Calculated properties

formula & symmetry & case & method & remark & result & expt. \\
\hline
lead(II) selenide & I4/mmm, no. 139 & +1% biaxial strain in the (001) plane & r²SCAN & - & calculated max. energy gap near E_F 0.662 eV; calculated gap between the highest occupied and lowest unoccupied levels 0.662 eV & unstrained PbSe (phase not stated): band gap = 0.26 eV (300 K, thermal band gap) \\
TaNb3V2N6 & P3m1, no. 156 & tungsten dopant on a niobium site (site 2 of 3), 16.7% W doping & r²SCAN & - & near-Fermi-level density of states (DOS, window half-width ≈ 0.4 eV) 0.185 states/eV per atom & - \\
vanadium dioxide(B) & - & (100) facet, 17.2 Å slab & GGA-PBEsol & - & near-Fermi-level density of states (DOS, window half-width ≈ 0.4 eV) 0.404 states/eV per atom; spin polarisation in the vicinity of the Fermi level 84.96 %; maximum site-projected spin moment 1.374 μB & - \\
ZrTiFe2H2 & Amm2, no. 38 & - & MACE-MPA-0 (machine-learned potential) & - & formation energy from the elements -0.25 eV atom⁻¹ & - \\
SnGeSe4 & I-4, no. 82 & neutral germanium vacancy, (001) biaxial strain ε = +0.8%, 30-atom cell, relative to the pure elements & PBEsol+D3 & - & energy of formation 2.33 eV & - \\
W2Mo & C2/m, no. 12 & (110) facet, 9.0 Å slab & r²SCAN+rVV10 & doubtful: it includes the strain energy of another functional's geometry & surface energy σ 4.19 J m⁻² & - \\
Pb9Cd3Se4S2Te6 & C2/m, no. 12 & - & r²SCAN & - & theoretical density 7.743 g/cm^3; avg. NN distance r_NN 3.037 Å; a-axis length 7.617 Å; cell parameter along the b axis 13.19 Å; unit-cell parameter c 14.51 Å; conventional unit cell angle β 100.1 degrees & - \\
Ge7Si5 & P3m1, no. 156 & indium dopant on a silicon site (site 1 of 5), substituted fraction x = 1/15 & r²SCAN & doubtful & substitution energy E_sub 0.87 eV & - \\
zinc-blende aluminum antimonide & - & - & PBE+D3(BJ) & - & mean atomic volume 29.2 Å³/atom & volume = 28.86 Å³/atom (diffraction) \\
NbMo2 & Fmmm, no. 69 & - & GGA-PBE & - & mean atomic volume 16.5 Å³/atom & - \\
cadmium indium sulfide & Ama2, no. 40 & - & r²SCAN & - & reciprocal of the direction-averaged inverse hole effective mass 0.619 m_e & CdIn2S4 (Fd-3m): hole mass = 0.3 m_e \\
BaSrTiSnO6 & Pmmm & - & DFT-LDA & doubtful: it includes the strain energy of another functional's geometry & mixing energy relative to Ba2TiSnO6 and Sr2TiSnO6 in the P4/mmm structure 2.764 meV atom⁻¹ & - \\
TiMo & Cmmm, no. 65 & (100) facet, 14.3 Å slab & GGA-PBE & - & surface energy σ 2.45 J m⁻² & - \\
AlB2-type hafnium diboride & - & neutral hafnium vacancy, supercell of 24 atoms & MS2 & - & near-Fermi-level density of states (DOS, window half-width ≈ 0.4 eV) 0.155 states/eV per atom & - \\
In3Ga2Sb5 & C2, no. 5 & - & SevenNet-0+D3(BJ) (machine-learned potential) & - & θ_D from elastic constants 155.2 K & - \\
indium monosulfide & C2/m, no. 12 & 2D form, number of layers: 3 & PBEsol+D3 & - & electron affinity (EA) 3.97 eV & - \\
In3Ga2As4Sb & Imm2, no. 44 & (100) facet, 8.5 Å slab & r²SCAN & doubtful: it includes the strain energy of another functional's geometry & surface energy σ 0.53 J m⁻² & - \\
MgCd3Zn2O6 & P3m1, no. 156 & aluminum dopant on a zinc site (site 1 of 2), substituted fraction x = 1/6 & r²SCAN & - & calculated gap between the highest occupied and lowest unoccupied levels 0.000 eV & - \\
dipotassium tungstate & C2/m, no. 12 & neutral potassium vacancy (site 2 of 2), supercell of 28 atoms & r²SCAN+D3(BJ) & - & total magnetization of the cell 1 μB; maximum site-projected spin moment 0.143 μB & - \\
In5N4As & Imm2, no. 44 & - & r²SCAN & doubtful: it includes the strain energy of another functional's geometry & formation energy from the elements -0.04 eV atom⁻¹ & - \\
InAl2P2As & P3m1, no. 156 & (11-20) facet, 8.0 Å slab & GGA-PBE & - & calculated E_g (direct) 1.525 eV & - \\
CoNiGeSi3 & - & (11-20) film, about 8 Å thick, with Pt for the outermost Co & GGA-PBE & - & work function φ 4.67 eV & - \\
Ag3Sb & Pmmn, no. 59 & neutral silver self-interstitial, supercell of 32 atoms, under silver-rich conditions & revPBE+D3(BJ) & doubtful: it includes the strain energy of another functional's geometry & energy of formation 1.45 eV & - \\
rock-salt yttrium mononitride & - & (001) facet, 14.7 Å slab & r²SCAN & doubtful: it includes the strain energy of another functional's geometry & surface energy σ 1.14 J m⁻² & - \\
Al4P3As & R3m, no. 160 & (11-20) facet, 3.9 Å slab & HSE & - & calculated E_g 2.95 eV & - \\
BaSr & Cmmm, no. 65 & (010) facet, 13.4 Å slab & GGA-PBEsol & - & work function φ 2.60 eV & - \\
lithium cuprate & Immm, no. 71 & - & r²SCAN+D4 & - & calculated gap between the highest occupied and lowest unoccupied levels 0.755 eV & - \\
aluminium phosphate & P2_1, no. 4 & - & PBE+D3(BJ) & doubtful: it includes the strain energy of another functional's geometry & formation energy from the elements -2.61 eV atom⁻¹ & AlPO4 (phase not stated): formation enthalpy = -1733.8 kJ/mol (single crystal, 298 K) \\
CoRhAl & P3m1, no. 156 & (11-20) facet, 4.0 Å slab & GGA-PBEsol & - & surface energy σ 2.22 J m⁻² & - \\
Ta2WS6 & Cm, no. 8 & - & PET-OMat-S (machine-learned potential) & doubtful: it includes the strain energy of another functional's geometry & formation energy from the elements -0.95 eV atom⁻¹ & - \\
TaWMo2Si8 & Cmm2, no. 35 & (010) facet, 7.9 Å slab & r²SCAN+rVV10 & - & near-Fermi-level density of states (DOS, window half-width ≈ 0.2 eV) 0.383 states/eV per atom & - \\
L12 PtAu3 & - & (111) facet, 4.7 Å slab & GGA-PBE & - & work function φ 5.40 eV & - \\